KMn₂F₇ (Cmmm) was studied in PET-OMat-S (machine-learned potential), where its volume equals 15 Å3/atom.
Within SG4, Hg₃MgSTe₃ (R3m) (remark: without LO-TO splitting) is found to have a maximum zone-center phonon frequency (no LO-TO splitting) of 265 cm⁻¹.
Sc3VRu4 (R-3m) (-0.75% biaxial strain in the (0001) plane) was studied in PET-OMat-S (machine-learned potential), where its strain-induced change in total energy equals 1.177 meV per atom and its mean in-plane stress σ_∥ (positive = tensile) equals -1.608 GPa.
NiAs-type magnesium telluride (+2% uniaxial strain parallel to [112̄0]) was studied in PET-OMAD-S (machine-learned potential), where its strain-induced change in total energy equals 2.021 meV per atom and its uniaxial tensile stress (negative in compression) equals 1.240 GPa.
Within DFT (r2SCAN), In3Ga3N5As (P3m1) is found to have a unit-cell edge length a of 3.490 angstrom, a unit cell dimension c of 17.33 angstrom, a mass density of 6.347 g cm⁻³ and a mean nearest-neighbour distance of 2.074 angstrom.
CoRhAu (P4/nmm) was studied in DFT (PBEsol), where its total magnetic moment per atom equals 0.7 Bohr magnetons per atom.
Within rev-vdW-DF2, NbCr2Se5S (Cm) (+1% uniaxial strain along [010]) is found to have a longest Se–neighbour distance in the first coordination sphere of 2.609 angstrom and a mean strain normal to the load axis of -0.229 %.
Within PET-MAD-S 1.6 (machine-learned potential), Rb2LiGaF6 (Fm-3m) (on the lattice of K2LiGaF6) is found to have an arithmetic mean of the Voigt and Reuss shear moduli of 34.94 GPa, a VRH Young's modulus of 91.02 GPa, a stiffness matrix element C11 of 102.6 GPa, a stiffness matrix element C12 of 63.94 GPa, a stiffness matrix element C44 of 51.92 GPa and a ν (Hill average) of 0.302.
Ag₃Cu₃Pt (Cmcm) (+1% (100) biaxial strain) was studied in DFT (r2SCAN), where its volume equals 15 Å3/atom.
Within DFT (r2SCAN), CoIn₂ (Fddd) is found to have a DOS near E_F (about ±0.4 eV) of 0.864 states/eV per atom.
Within DFT (PBEsol), Mg₅Zn (Amm2) is found to have a calculated E_g of 0.0 eV.
Within DFT (r2SCAN), BaSrZrTiO₆ (F4̄3m) (remark: doubtful) is found to have an orientationally averaged effective hole mass (harmonic average) of 1.235 m_e.
BiFe₂F₉ (P321) (with the lattice vectors of BiCo₂F₉) was studied in optB88-vdW, where its largest on-site spin moment equals 4.181 μ_B.
Ti₃Fe₄Ga (P4/mmm) was studied in SCAN, where its volume equals 12 Å3/atom.
Within sX-LDA, ScPt₂Cd (P4/mmm) is found to have a calculated E_g of 0.0 eV.
Within hybrid DFT (HSE06), CdZnSe2 (P3m1) (-3.6% biaxial strain in the (0001) plane) is found to have a calculated min. direct gap of 1.341 eV. In the lab, unstrained CdZnSe2 (alloy, F-43m) shows a band gap of 2.1 eV (experimental value quoted from Adachi's 2009 compilation).